DFT results

## CaPdTe (F-43m)
PBEsol results
mean atomic volume: 24 Å3/atom

## delafossite InCuO$_2$, [11$\bar{2}$0] axis strained uniaxially by -0.75%
HISS results
mean atomic volume: 13 Å3/atom
measured: unstrained InCuO2 (R-3m): volume 13.60 Å³/atom (diffraction)

## trigonal Ni$_2$LaMgAs$_2$ (P$\bar{3}$m1)
PBEsol results
mean atomic volume: 17 Å3/atom

## Ag2InGaSe4 (I-42m)
HSE06 results
mean atomic volume: 27 Å3/atom

## hexagonal ordered KSe$_{0.5}$S$_{0.5}$ (P6$_3$mc)
r2SCAN+D3(BJ) results
mean atomic volume: 31 Å3/atom

## trigonal Sn$_2$S$_2$SeTe (P3m1)
HSE06+D3(BJ) results
mean atomic volume: 24 Å3/atom

## InAl5As3Sb3 (P3m1)
vdW-DF-cx results
mean atomic volume: 27 Å3/atom

## ZrIr2Zn (P4/mmm)
LDA results
mean atomic volume: 15 Å3/atom

## monoclinic SnLuO$_2$ (C2/m)
PBEsol results
mean atomic volume: 16 Å3/atom

## ScTaO4 (I41/a)
LDA results
mean atomic volume: 10 Å3/atom

## trigonal Ga$_2$Cu$_2$ScY (P$\bar{3}$m1), under 9 GPa
HSE06 results
mean atomic volume: 17 Å3/atom

## L12 Pd$_3$Fe, (110) in-plane biaxial strain of +1.5%
SevenNet-l3i5 (machine-learned potential) results
mean atomic volume: 15 Å3/atom

## orthorhombic InScLuF$_7$ (Amm2)
PBEsol results
mean atomic volume: 15 Å3/atom

## ZnCd4S2Se3 (R3m)
LDA results
mean atomic volume: 25 Å3/atom

## NbCdGa2 (P4/mmm)
optB88-vdW results
mean atomic volume: 18 Å3/atom

## orthorhombic Mn$_2$N (Pnnm)
PET-OMat-S (machine-learned potential) results
mean atomic volume: 10 Å3/atom